Simulation summary

1. ordered In0.5Al0.5P [P-4m2]: GGA-PBE average electron effective mass 0.16 m_0
2. B2 RhAl [Pm-3m]: GGA-PBEsol resistivity ρ at 300 K 4 μΩ·cm
3. Ti3RuOs2 [P-3m1]: GGA-PBEsol bulk modulus 259 GPa
4. delafossite CuGaO2, P = 20 GPa: PET-OMAD-S (machine-learned potential) bulk modulus 250 GPa; vs lab value: CuGaO2 (delafossite, R-3m) at ambient pressure: bulk modulus 202 GPa (powder)
5. AlAs: PBE+D3(BJ) harmonic average of the effective mass of holes over crystal directions 0.239 m_0
6. ordered Ba0.75Sr0.25Te [Pm-3m]: GGA-PBEsol isotropic shear modulus μ (Hill approximation) 18.52 GPa, modulus of elasticity (Hill average) 46.78 GPa, maximum zone-centre vibrational frequency of the computational cell 111.6 1/cm, BaTe–SrTe mixing energy (Fm-3m endmembers as reference) 14.51 meV per atom, Poisson's ratio (Hill) 0.263, polycrystalline longitudinal elastic wave velocity vl 3.338 km s⁻¹
7. AlBP2 [P3m1]: GGA-PBEsol Debye temperature from elastic constants 688.5 K
8. CuAu-ordered Ga0.5Al0.5N [P-4m2]: PBE+SOC calculated minimum direct band gap 2.839 eV
9. alpha-LiAlO2, (11-20) biaxial strain, ε = +1.6%: r2SCAN meta-GGA calculated minimum direct band gap 7.279 eV
10. rock-salt SrSe, +4.5% [001]/[110] shear strain: GW (G₀W₀@PBEsol) calculated band gap 3.3 eV; vs lab value: unstrained SrSe (NaCl type, Fm-3m): band gap 3.81 eV (single crystal, 2 K, indirect, X conduction band to Gamma valence band)
11. AlBN2 [R3m], (11-20) biaxial strain, ε = -3%: GGA-PBEsol isotropic shear modulus μ (Hill approximation) 136.7 GPa, modulus of elasticity (Hill average) 354.4 GPa, elastic strain energy 28.04 meV per atom, average in-plane stress (tensile positive) -18.76 GPa, Poisson's ratio (Hill) 0.296
12. NiAs-type SnCu [P63/mmc], +2% uniaxial strain along [0001]: GGA-PBEsol ab-plane ρ × λ 8.470 10⁻¹⁶ Ω m², out-of-plane (c-axis) ρλ product 10.16 10⁻¹⁶ Ω m², elastic strain energy 2.954 meV per atom, axial stress under uniaxial loading (tensile positive) 2.478 GPa
13. NaYS2 [R-3m]: GGA-PBEsol bulk modulus 49 GPa
14. Mg2Sb [Fm-3m]: GGA-PBEsol density of electronic states g(E) within roughly 0.2 eV on either side of the Fermi level 0.664 states/eV per atom, average vF 7.713 10⁵ m/s, direction-averaged Drude plasma frequency 6.438 eV, ρ0λ averaged over transport directions 9.388 10⁻¹⁶ Ω m²
15. rhombohedral GeTe, P = 0.5 GPa: r2SCAN meta-GGA volume 27 Å³ per atom; vs lab value: GeTe (Fm-3m) at ambient pressure: volume 27.27 Å³/atom (diffraction)
16. Ga2AlN3 [I-4m2], (001) biaxial strain, ε = -0.5%: GGA-PBEsol elastic tensor component C33 283.3 GPa, elastic tensor component C44 158.5 GPa, elastic strain energy 0.580 meV per atom, average in-plane stress (tensile positive) -1.388 GPa, Poisson's ratio (Hill) 0.267, polycrystalline longitudinal elastic wave velocity vl 8.107 km s⁻¹
17. α-Ti, (0001) biaxial strain, ε = +3%: GFN1-xTB (tight binding) elastic strain energy 27.34 meV per atom, average in-plane stress (tensile positive) 6.784 GPa
18. CaAuSb [F-43m]: DFT-LDA volume 24 Å³ per atom; vs lab value: CaAuSb (P63/mmc): volume 23.85 Å³/atom (diffraction)
19. Ta2MoCN2 [Amm2]: PET-OMat-S (machine-learned potential) volume 11 Å³ per atom
20. CaMg2As2 [P-3m1], -0.75% biaxial strain in the (0001) plane: PET-MAD-S 1.6 (machine-learned potential) elastic strain energy 1.049 meV per atom, average in-plane stress (tensile positive) -0.974 GPa
21. calcite-type InBO3 [R-3c]: GGA-PBEsol wavenumber of the lowest-lying optical phonon at the Brillouin zone centre (negative if imaginary) 149.5 1/cm, mean κ_lat (T = 300 K) 15.79 W/m-K, phonon thermal conductivity perpendicular to the c-axis at 300 K 15.86 W/m-K, lattice thermal conductivity parallel to c (300 K) 15.67 W/m-K, κl,avg (300 K, no isotope scattering) 15.93 W/m-K
22. C15 LuNi2: GGA-PBEsol bulk modulus 145 GPa
23. antifluorite K2Te, (001) biaxial strain, ε = +1%: r2SCAN meta-GGA (remark: doubtful) harmonic average of the effective mass of holes over crystal directions 2.598 m_0
24. HfTaNb2C4 [I-4m2]: GGA-PBEsol bulk modulus 309 GPa